Cl6CrV, isolated sheet, in-plane uniaxial ε = +1%, ⊥ shortest lattice translation, other dimensions kept constant by DFT-HSE06 (remark: doubtful: the cells may differ in a second way, such as a distortion that only some of them made, so their differences needn't come from the stated change) => calculated VBM–CBM gap 2.9 eV
AsGaIn2P2 (Imm2, orthorhombic) by DFT-PBE => d_max from In to its first coordination shell 2.639 angstrom
Ge3Ni2Pt2Si (Pm, monoclinic) by DFT-PBEsol => a-axis lattice constant 5.446 angstrom, length of lattice vector b 3.552 angstrom, unit cell dimension c 5.940 angstrom, mass density 10.89 g/cm3, mean distance to the closest neighbouring atom 2.364 angstrom, conventional unit-cell parameter β 90.17 degrees
Cs3LaBr6 (Fm-3m) by DFT-r2SCAN => cell volume per atom 50 Å³ per atom
wurtzite SiGe (P63mc) by PET-OMat-S (machine-learned potential) => G_VRH 51.93 GPa, VRH-averaged elastic modulus E 125.4 GPa, energy difference ΔE with respect to the Pm phase 5.68 meV per atom, Poisson's ratio ν_H in the Hill approximation 0.208, empirically estimated Vickers hardness 7.842 GPa, polycrystalline longitudinal sound velocity 6.078 km/s
C3Ge3Si2 (P3m1, trigonal) by r2SCAN+rVV10 => calculated VBM–CBM gap 0.0 eV
Li6SiTe8W (P-42m, tetragonal), biaxially strained by +0.8% in the (001) plane by DFT-PBE => calculated VBM–CBM gap 0.0 eV
HgZn2Sn3P6 (P-4m2) by DFT-PBE => a-axis lattice constant 4.085 angstrom, unit cell dimension c 17.41 angstrom, mass density 4.989 g/cm3, mean distance to the closest neighbouring atom 2.481 angstrom, d_min(Sn–first shell) 2.553 angstrom, d_max from Sn to its first coordination shell 2.560 angstrom
WC (Fm-3m), on the lattice of TaC by DFT-PBE => bulk elastic modulus 278 GPa [experimental value: WC (P-6m2): bulk modulus 383.8 GPa (polycrystal, ultrasonic velocities to 14 GPa)]
BaCaO6Ti2 (P4/mmm, tetragonal) by DFT-PBE => cell volume per atom 12 Å³ per atom
K5LiSe3 (P-62m) by DFT-PBEsol => heat of formation -1.0 eV/atom
Al2AsSb (P-4m2), -1% uniaxial strain along [110] by DFT-PBEsol => strain energy per atom 0.502 meV per atom, uniaxial stress (tension positive) -0.608 GPa
LiO13Ti8 (R-3, rhombohedral) by DFT-PBEsol => a-axis lattice constant 7.673 angstrom, unit cell dimension c 13.88 angstrom, mass density 4.207 g/cm3, mean distance to the closest neighbouring atom 1.976 angstrom, d_min(Li–first shell) 2.743 angstrom, d_max from Li to its first coordination shell 3.453 angstrom
AlAsInP (R3m, rhombohedral), biaxially strained by -2% in the (0001) plane by DFT-PBEsol => calculated minimum direct energy gap 0.706 eV
Au2S4SnZn (I-42m, tetragonal) by MACE-MPA-0 (machine-learned potential) (remark: without LO-TO splitting) => highest optical phonon frequency at Γ 279 1/cm
Pt3NiGe2Si2 (Pm) by PET-OMat-S (machine-learned potential) (remark: without LO-TO splitting) => highest optical phonon frequency at Γ 375 1/cm
AlB3N4 (Amm2, orthorhombic) by DFT-r2SCAN => electron band mass 0.94 m₀
Li2TaNbO6 (R3), +1.2% uniaxial strain along [11-20] by DFT-PBEsol => a-axis lattice constant 5.146 angstrom, unit cell dimension c 13.75 angstrom, mass density 6.019 g/cm3, mean distance to the closest neighbouring atom 1.933 angstrom, d_min(Ta–first shell) 1.905 angstrom, d_max from Ta to its first coordination shell 2.091 angstrom
AsAuBiI (R3m, rhombohedral) by PBE+D3(BJ) (remark: without LO-TO splitting) => highest optical phonon frequency at Γ 257 1/cm
BAs, sheet by DFT-r2SCAN => calculated VBM–CBM gap 1.0 eV
cadmoselite (cadmium(II) selenide), uniaxial [0001] strain of +2% by PBEsol0 => calculated minimum direct energy gap 1.848 eV [experimental value: unstrained CdSe (wurtzite, P63mc): band gap 1.73 eV]
simple cubic elemental antimony, under 6 GPa by PBE+D3(BJ) (remark: doubtful) => density of states N(E) averaged over approximately E_F ± 0.2 eV 0.434 states/eV per atom
melilite-type Ca2CoO7Si2 by DFT-r2SCAN => magnetization M 0.0 μB per atom
C2CrTa (P4/mmm, tetragonal) by DFT-r2SCAN => density of states N(E) averaged over approximately E_F ± 0.2 eV 0.211 states/eV per atom, mean carrier speed at the Fermi energy 5.981 10⁵ m/s, spin polarization near the Fermi level 21.57 %, G_VRH 202.1 GPa, VRH-averaged elastic modulus E 491.2 GPa, c11 570.5 GPa
C2TaZr (P4/mmm, tetragonal), biaxially strained by +1.6% in the (001) plane by DFT-PBEsol => cell volume per atom 12 Å³ per atom
CoO (R3m), -2% biaxial strain in the (0001) plane by DFT-PBEsol (remark: doubtful: the cell's symmetry or starting geometry may have kept it from a lower structure) => magnetization M 0.0 μB per atom
Cl3K6N (Fm-3m, cubic) by PBEsol+D3 => frequency of the lowest Γ-point optical mode (negative values denote imaginary frequencies) -71.92 1/cm
Ag2Cu3InSn2 (Pm, monoclinic), under 3 GPa by DFT-r2SCAN => cell volume per atom 17 Å³ per atom
Al3Y2Zr3 (Amm2, orthorhombic), biaxially strained by -2% in the (010) plane by MACE-MPA-0 (machine-learned potential) (remark: doubtful: it relaxed to a cell whose proportions differ from the given one's by over 8%) => strain energy per atom 1.886 meV per atom, direction-averaged in-plane stress σ_ip (positive for tension) -0.670 GPa
MoVS3Se (P3m1), -3.6% biaxial strain in the (0001) plane by PBE+D3(BJ) => magnetization M 0.1 μB per atom
B2La (P6/mmm, hexagonal), biaxially strained by +3% in the (11-20) plane by DFT-PBEsol (remark: doubtful) => strain energy per atom 12.76 meV per atom
hcp copper (P63/mmc, hexagonal), biaxially strained by +2.25% in the (10-10) plane by DFT (LDA) => density of states N(E) averaged over approximately E_F ± 0.2 eV 0.308 states/eV per atom, mean carrier speed at the Fermi energy 10.16 10⁵ m/s, strain energy per atom 9.856 meV per atom, direction-averaged in-plane stress σ_ip (positive for tension) 5.908 GPa